OFR2 run on ordered Na0.5Li2.5H2At (No. 21) finished: V/N = 15 Å³ per atom
SevenNet-0 (machine-learned potential) run on NaCuHgSnSe4 (No. 82), -2.4% biaxial strain parallel to (110) finished: V/N = 28 Å³ per atom
HSE run on Zr3Sc3Ru2Pd4 (No. 139) finished: V/N = 18 Å³ per atom
MACE-MPA-0 (machine-learned potential) run on Ta3WCo2 (No. 42), -1.5% biaxial strain parallel to (001) finished: V/N = 15 Å³ per atom
WC run on ordered Cs1.5Li1.5Sb (No. 166) finished: V/N = 38 Å³ per atom
TM run on V3WSi2 (Fmm2) finished: V/N = 13 Å³ per atom
MACE-MPA-0 (machine-learned potential) run on Mg2ScPd3 (No. 123) finished: V/N = 17 Å³ per atom
GGA-PBEsol run on BaPd4O8 (No. 166) finished: V/N = 16 Å³ per atom
SevenNet-l3i5 (machine-learned potential) run on LaYO2Se (No. 107) finished: V/N = 20 Å³ per atom
r²SCAN+rVV10 run on Sn2PtSSe5 (No. 156) finished: V/N = 24 Å³ per atom
GGA-PBEsol run on ordered Mg0.5Zn0.5O (No. 122) finished: V/N = 12 Å³ per atom
rVV10 run on CrSBr (Pmmn) finished: V/N = 23 Å³ per atom
PET-OMAD-S (machine-learned potential) run on Ag2Si (P4/nmm) finished: V/N = 17 Å³ per atom
TM run on Ba2TaSnO6 (No. 123), -1.5% uniaxial strain parallel to [110] finished: V/N = 14 Å³ per atom
rVV10 run on NiPSe (P3m1) finished: V/N = 17 Å³ per atom
vdW-DF3-opt1 run on ordered GeS0.75Te0.25 (No. 160) finished: V/N = 24 Å³ per atom
GGA-PBEsol run on InAl4P4As (R3m), +1% uniaxial strain along [1-100] finished: V/N = 22 Å³ per atom
HSE run on MnAs2 (No. 58) (remark: doubtful) finished: V/N = 20 Å³ per atom
CAM-B3LYP+SOC run on AgCuCdSiTe4 (No. 82) finished: V/N = 30 Å³ per atom
PET-MAD-S 1.6 (machine-learned potential) run on Pd2InF8 (No. 12), -1% uniaxial strain parallel to [010] finished: V/N = 14 Å³ per atom
HSE run on L12 ZnPt3 (Pm-3m) finished: V/N = 15 Å³ per atom; vs measured: volume 14.75 Å³/atom (diffraction)
GGA-PBEsol run on HfTe (Pnma) finished: V/N = 23 Å³ per atom
mBEEF run on CsZn4BiAs2 (No. 123) finished: V/N = 25 Å³ per atom
MACE-MPA-0 (machine-learned potential) run on wurtzite InN (P63mc) finished: V/N = 16 Å³ per atom; vs measured: volume 15.39 Å³/atom (diffraction)
rVV10 run on I2Cl (No. 5) finished: V/N = 37 Å³ per atom
DFT-LDA run on LaNiAl2 (No. 63) finished: V/N = 19 Å³ per atom
mBEEF run on Zr4CoNi (No. 97) finished: V/N = 18 Å³ per atom
r²SCAN+SOC run on TiTaCN (R-3m) finished: V/N = 10 Å³ per atom
GGA-PBEsol run on BaTiMnAs2O (No. 47) finished: V/N = 19 Å³ per atom
GGA-PBEsol run on Sr2Ta2O7 (C2/m) finished: V/N = 18 Å³ per atom; vs measured: Sr2Ta2O7 (Cmc21): volume 13.84 Å³/atom (diffraction)
SevenNet-0 (machine-learned potential) run on strontium hexafluorogermanate (No. 225), +2.4% biaxial strain parallel to (111) finished: V/N = 19 Å³ per atom
HSE run on Mg6TiNb2Pb3 (No. 12) finished: V/N = 20 Å³ per atom